{"formula": "triclinic thallium niobium sulfide (Tl4Nb2S11)", "sg": "P-1, No. 2", "xc": "revTPSS", "E_form [eV per atom]": -0.56}
{"formula": "rhombohedral GaF3", "case": "using the r²SCAN-relaxed structure", "xc": "RPA", "E_form [eV per atom]": -2.81, "observed": "formation enthalpy = -278 kcal/mol (single crystal, 298 K)"}
{"formula": "cubic Ni-Ti-In compound Ni2TiIn", "sg": "Fm-3m, No. 225", "xc": "rev-vdW-DF2", "E_form [eV per atom]": -0.37, "observed": "formation enthalpy = -114 kJ/mol (by high-temperature direct reaction calorimetry)"}
{"formula": "delta-TiN", "xc": "RPBE", "E_form [eV per atom]": -1.52, "observed": "formation enthalpy = -338 kJ/mol (rock-salt (B1), 293 K)"}